At the PBE0 level, BaNiS2O8 in R-3 (constrained to the BaNiSe2O8 lattice) shows a net magnetic moment of 0.17 μB per atom.
According to PBEsol+SOC, Fe4IrIn5 in P4/mmm has a net magnetic moment of 0.79 μB per atom.
According to HSE06, ZrNi4Sb in F-43m ((001) plane strained biaxially by +2.4%) has a net magnetic moment of 0.20 μB per atom.
According to optB86b-vdW, Ni7Zn3 in C2/m (AFM, alternating (010) planes) has a net magnetic moment of 0.00 μB per atom.
According to HSE06, TiZnSn in P6_3/mmc has a net magnetic moment of 0.41 μB per atom.
According to r²SCAN+rVV10, Li14Mn2O9 in P-3 ((0001) plane strained biaxially by +1%) has a net magnetic moment of 0.40 μB per atom.
As measured, unstrained YCo3 (R-3m) has a saturation moment per atom of 0.38 μB (crystalline, average Co moment). According to PBEsol, YCo3 in R-3m (+2.4% uniaxial strain along [0001]) has a net magnetic moment of 0.85 μB per atom.
According to PBEsol, MnFe5Al6 in P4/mmm (+3.38% shear, axes [110] and [001]) has a net magnetic moment of 0.45 μB per atom.
According to HISS, Pr2Fe2O3Se2 in I4/mmm ((001) plane strained biaxially by +1.5%) has a net magnetic moment of 1.33 μB per atom.
According to HSE06, Sr2FeZnO6 in Fm-3m (at p = 6 GPa) has a net magnetic moment of 0.40 μB per atom.
At the LDA level, Hf2SnV2S10 in P-3m1 (on the lattice of Hf2SnV2Se10) shows a net magnetic moment of 0.14 μB per atom.
At the TPSS level, LiNbO3-type TiMnO3 (remark: not the ground state) shows a net magnetic moment of 1.00 μB per atom.
According to LDA, FeCo2Ni in I-4m2 ((001) plane strained biaxially by +1.6%, remaining dimensions unchanged) has a net magnetic moment of 1.55 μB per atom.
At the vdW-DF2 level, Mn2Ga2Si in P-3m1 (AFM, alternating (11-20) planes) shows a net magnetic moment of 0.00 μB per atom.
According to r2SCAN, VW3N5 in Cm (constrained to the Nb3VN5 lattice) has a net magnetic moment of 0.26 μB per atom.
At the LDA level, MnCN2 in P6_3/mmc (remark: not the ground state; doubtful: it relaxed to a cell whose proportions differ from the given one's by over 8%) shows a net magnetic moment of 0.50 μB per atom.
At the HSE06 level, Ca3Fe2O5Br2 in I4/mmm shows a net magnetic moment of 0.83 μB per atom.
At the r²SCAN+rVV10 level, V3Re2Al in P4/mmm shows a net magnetic moment of 0.30 μB per atom.
According to PBEsol, CdMoF6 in R-3 (constrained to the ZnMoF6 lattice) has a net magnetic moment of 0.25 μB per atom.
When unstrained CrSBr (orthorhombic layered van der Waals, Pmmn) is measured, the saturation moment per atom is 0.9167 μB (single crystal, in a saturating field, magnetization). At the HSE06 level, CrSBr in Pmmn (constrained to the CrSCl lattice) shows a net magnetic moment of 1.00 μB per atom.
According to r2SCAN, BaVO2H in P4/mmm has a net magnetic moment of 0.40 μB per atom.
At the TASK level, O in P4_2/mnm (at p = 4 GPa) shows a net magnetic moment of 1.00 μB per atom.
At the r²SCAN+rVV10 level, melilite-type Sr2MnGe2OS6 (ferromagnetic) shows a net magnetic moment of 0.42 μB per atom.
According to r2SCAN, V3HfCN3 in P4/mmm has a net magnetic moment of 0.52 μB per atom.